PBEsol predicts that cubic SrCl2 (at p = 1.5 GPa) (remark: without LO-TO splitting) has a highest zone-center phonon frequency of 192 cm⁻¹.
PET-OMat-S (machine-learned potential) predicts that ZrSiC2 (No. 156) (remark: without LO-TO splitting) has a highest zone-center phonon frequency of 762 cm⁻¹.
PET-OMat-S (machine-learned potential) predicts that NbTa2CN2 (P-6m2) (remark: without LO-TO splitting) has a highest zone-center phonon frequency of 656 cm⁻¹.
PBEsol predicts that AlAs (at p = 1 GPa) (remark: without LO-TO splitting) has a highest zone-center phonon frequency of 359 cm⁻¹. Experimentally, AlAs (zinc blende, F-43m) at ambient pressure has a highest zone-centre phonon of 363 cm⁻¹ (Raman).
PBEsol predicts that K2Pt (No. 225) (remark: without LO-TO splitting) has a highest zone-center phonon frequency of 119 cm⁻¹.
r2SCAN predicts that AlB2-type YB2 (remark: without LO-TO splitting) has a highest zone-center phonon frequency of 612 cm⁻¹.
MACE-MPA-0 (machine-learned potential) predicts that Cu2CoTi (No. 99) (remark: without LO-TO splitting) has a highest zone-center phonon frequency of 244 cm⁻¹.
PET-OMAD-S (machine-learned potential) predicts that MgZnTe2 (R3m) (remark: without LO-TO splitting) has a highest zone-center phonon frequency of 261 cm⁻¹.